Computed values

AgIn5S8 (space group F-43m) / the study of doping limits (r²SCAN+rVV10, against HSE06's band edges) / n-type doping limit below the conduction-band bottom -0.71 eV / p-type doping limit above the valence-band top 0.70 eV
N5Ti8 (space group P-4m2) / r²SCAN / shear modulus 105 GPa / Young's modulus 271 GPa
Ba2F2O2 (space group C2/m) / r²SCAN+rVV10 / volume 17.8 Å³/atom
CaMnB2O5 (space group P21/c), (010) surface / r²SCAN+U / ionization energy 4.71 eV
columbite CaNb2O6 / r²SCAN / bulk modulus 108 GPa
Ti2GaC MAX phase (space group P63/mmc), dilute Br solute / r²SCAN / heat of solution of Br on C's site 1.96 eV / heat of solution of Br on C's site at saturation 3.83 eV / change of volume by one atom of Br on C's site 12.8 Å³
CuGe12Si16P3 (space group P1), interstitial H / r²SCAN / volume that one added H atom takes up 8.2 Å³ / change of the cell's net moment with one H atom added 0.00 μB
AlTi5Zn2 (space group P4/mmm), (104) face / r²SCAN / work function 4.36 eV
Si54O (space group R-3m), no spin / r²SCAN / calculated band gap 0.81 eV
CrO9P3 (space group P21/c) / r²SCAN+U / bulk modulus 55 GPa
Be8Cd15O24Pd (space group P1) / HSE / calculated band gap 1.79 eV
Cd8P32ReSi16Zn7 (space group C2) / r²SCAN / density 3.86 g/cm³ / energy above competing phases 55 meV/atom / cohesive energy 3.56 eV/atom
CrCuP2S6 (space group C2/c) / HSE / calculated least direct gap 1.89 eV
Co3Ni (space group P63/mmc), interstitial Al / r²SCAN / change of the cell's net moment with one Al atom added 1.86 μB
Fe2Pd5 (space group C2/c) / r²SCAN / volume 14.4 Å³/atom
CrFeO6Te (space group P-421m), neutral V_Cr, Cr-rich growth conditions / r²SCAN+U / defect formation energy 9.26 eV
BaLaAlO4 (space group P212121), (011) surface / band alignment in G0W0 (on r²SCAN's bands) (remark: edges about 0.7 eV deeper on a face of like energy) / ionisation energy by G0W0 at the most stable face 6.35 eV / electron affinity by G0W0 at the most stable face -0.69 eV
Pd3Te2 (space group Cmcm), (100) face / r²SCAN / work function 4.71 eV
ordered Mg0.5Cd0.5Te (space group P3m1), (10-10) face / r²SCAN+rVV10 / surface energy 0.38 J/m2
MgO3Zr (space group I4/mcm) / HSE / volume 12.4 Å³/atom
BaZnO2 (space group P3121) / r²SCAN+rVV10 / density 5.88 g/cm³ / energy above competing phases 7 meV/atom / cohesive energy 4.71 eV/atom
MgN2Ta (space group I41/amd) / r²SCAN / shear modulus 192 GPa / Young's modulus 464 GPa
AgSc2Zr (space group P4/mmm) / r²SCAN / net moment 0.00 μB/atom
Sb5Se8 (space group F-43m) / r²SCAN / energy of formation -0.20 eV/atom
CuAl2-type NiTa2, (001) face, ISPIN = 1 / r²SCAN / surface energy 2.95 J/m2
arsenopyrite-type AsOsS / HSE / calculated band gap 1.91 eV; vs expt.: band gap 1.3 eV (powder, 300 K, optical)
GeMgP2 (space group I-42d) / r²SCAN / volume 22.0 Å³/atom
Cu2ZnGeTe2S2 (space group P1) / r²SCAN / volume 22.5 Å³/atom
AsPt8Sr2 (space group Amm2) / r²SCAN / volume 19.0 Å³/atom
InSbTe3 (space group R3m) / r²SCAN+rVV10 / volume 32.3 Å³/atom
AgGaHg2Se4 (space group I-42m) / the study of doping limits (r²SCAN+rVV10, against HSE06's band edges) / n-type doping limit below the conduction-band bottom -0.34 eV / p-type doping limit above the valence-band top 0.36 eV
TlLuS2 (space group R-3m), (0001) surface / r²SCAN (remark: may be polar) / surface energy 0.81 J/m2